First-principles data

CsCl-type CuSc, compare: mixture by RPBE → RPBE equilibrium volume 17.91 Å³ per atom, ΔEf (RPBE) -0.279 eV/atom; vs measured: volume = 17.26 Å³/atom (diffraction)
CF2NSc3 in P2_1/m, no. 11, compare: mixture by RPBE → RPBE equilibrium volume 14.76 Å³ per atom, ΔEf (RPBE) -2.172 eV/atom
LaLiO2 in P2_1/c, no. 14, compare: mixture by RPBE → RPBE equilibrium volume 13.72 Å³ per atom, ΔEf (RPBE) -2.655 eV/atom
AsCdCs in P6_3/mmc, no. 194, compare: structure by RPBE → RPBE equilibrium volume 38.88 Å³ per atom, ΔEf (RPBE) -0.379 eV/atom
Pd2Si in P-62m, compare: elements by RPBE → RPBE equilibrium volume 14.73 Å³ per atom, ΔEf (RPBE) -0.660 eV/atom; vs measured: volume = 13.94 Å³/atom (diffraction), formation enthalpy = -240 kJ/mol (298 K)
La2H3Se in P-3m1, compare: mixture by RPBE → RPBE equilibrium volume 17.13 Å³ per atom, ΔEf (RPBE) -0.936 eV/atom
Li2PtS2 in Immm, compare: mixture by RPBE → RPBE equilibrium volume 19.14 Å³ per atom, ΔEf (RPBE) -0.853 eV/atom
N2S3Sc4 in C2/m, no. 12, compare: mixture by RPBE → RPBE equilibrium volume 18.10 Å³ per atom, ΔEf (RPBE) -1.765 eV/atom